| Formula | Space group | Case | experimental value | Functional | Remark | Calculated Eg^dir [eV] |
|---|---|---|---|---|---|---|
| trigonal Cu2ScAlO4 | P-3m1 | - | - | r2SCAN | - | 2.553 |
| cubic ordered Sc0.25In0.75N | Pm-3m | - | - | PBE | doubtful: the gap is so narrow that the bands may be crossed or inverted | 0.579 |
| molybdenum ditelluride (MoTe2) | - | 2D sheet, in-plane εxx = εyy = -1.2% | - | HSE06 | - | 1.660 |
| monoclinic PbGeBr4 | C2/m | at the lattice parameters of PbGeCl4 | - | PBE0@PBE | - | 3.968 |
| NbS2Cl2 | C2/m | - | - | GW (G0W0@PBEsol) | - | 2.457 |
| CdZn2S3 | P3m1 | -2.4% biaxial strain in the (0001) plane | - | GW (G0W0@PBEsol) | - | 2.146 |
| orthorhombic ZrPb2O6 | C222 | 1.5 GPa | - | PBE0@PBE | - | 4.094 |
| trigonal ordered Ge0.25Si0.75C | P3m1 | -1.5% axial strain in the [0001] direction | - | PBEsol | - | 3.174 |
| trigonal GaAl2P3 | P3m1 | at the lattice parameters of GaAl2As3 | - | HSE06@PBE | - | 2.244 |
| orthorhombic ordered Hf0.5Zr0.5O2 | Cmmm | (001)-plane biaxial strain: +1.5% | - | HSE06 | - | 5.097 |
| cubic BaZrO3 | Pm-3m | +1.6% uniaxial strain along [111] | unstrained BaZrO3 (cubic perovskite, Pm-3m): smallest direct gap 5.3 eV (Γ-Γ) | GW (G0W0@PBE) | - | 4.770 |
| monoclinic ordered Sn0.25Ge0.25Si0.5O2 | Pm | - | - | GW (G0W0@PBE) | - | 4.049 |
| TiSnS4 | P-3m1 | - | - | AM05 | - | 0.492 |
| MgGeN2 | P21/c | - | MgGeN2 (Pna21): band gap 4.28 eV (film, optical transmittance) | PBEsol | - | 2.196 |
| hexagonal magnesium telluride (MgTe) | P6_3/mmc | 4 GPa | MgTe (F-43m) at ambient pressure: band gap 3.67 eV (2 K) | r2SCAN | - | 1.241 |
| trigonal ordered Al0.5In0.5CuO2 | P-3m1 | (0001)-plane biaxial strain: -1.6% | - | HSE06 | - | 3.355 |